DFT results

PET-OMat-S (machine-learned potential) predicts that trigermanium tetranitride [No. 159] (+2.4% biaxial strain in the (11-20) plane) has a volume of 13.2 Å³/atom. As measured, unstrained Al2Ti (Cmmm) has a volume of 16.09 Å³/atom (diffraction). r²SCAN+D3(BJ)-ATM predicts that h-Al₂Ti (-3% biaxial strain in the (100) plane) has a volume of 14.9 Å³/atom. optB88-vdW predicts that ordered SnS₀.₂Te₀.₈ [No. 12] has an energy of formation of -0.36 eV/atom. PBEsol0 predicts that Bi2O2S [P-3m1] has a computed smallest direct gap of 3.446 eV. DFT (PBEsol) predicts that Ag2ZnSiO4 [I-42m] has an energy of formation of -1.41 eV/atom. Measurements on unstrained SnS (orthorhombic, Pnma) find a smallest direct gap of 1.3 eV. HSE06 hybrid DFT predicts that herzenbergite (stannous sulfide) (-0.75% biaxial strain in the (001) plane) has a computed smallest direct gap of 1.650 eV. r2SCAN meta-GGA predicts that Nb₂AlLuO₈ [No. 8] has a density of 5.354 g/cm³, a mean distance to the nearest neighbour of 1.911 Å, a lattice constant a of 12.73 Å, a lattice constant b of 3.864 Å, a lattice constant c of 6.792 Å and a β of the conventional cell of 106.7 °. DFT-LDA predicts that ordered AgAl₀.₅Ga₀.₅S₂ [No. 82] has a computed band gap of 1.31 eV. PET-OMat-S (machine-learned potential) gives Au₃Cr [No. 221] (remark: not the ground state) a volume of 17.4 Å³/atom. DFT (PBEsol) predicts that ZnRhSr [No. 74] has a longitudinal speed of sound in a polycrystal of 4.031 km/s, a transverse speed of sound in a polycrystal of 1.993 km/s and an elastic Debye temperature of 249.4 K. DFT (PBEsol) gives Zr₂NbC [No. 63] (+2% biaxial strain in the (010) plane) a longest distance from C to its first shell of neighbours of 2.645 Å and a strain normal to the (010) plane of -1.440 %. PET-OMat-S (machine-learned potential) gives Ba₆Te₂S₃Se [No. 5] an energy of formation of -1.95 eV/atom. vdW-DF-cx predicts that IrRbCs₂Cl₆ [No. 225] has a Poisson's ratio (Hill average) of 0.320. r²SCAN+D3(BJ)-ATM gives HfZnS₃ [No. 167] a hole mass (harmonic mean over directions) of 0.412 m_e and a highest zone-centre vibration of the computed cell of 400.2 cm⁻¹. AM05 gives ordered K₀.₅Na₁.₅Se [No. 115] a volume of 29.5 Å³/atom. Experiment gives Sn2Ir (Fm-3m) a volume of 21.22 Å³/atom (diffraction). HSE12 predicts that Sn₂Ir [No. 225] has a volume of 21.1 Å³/atom.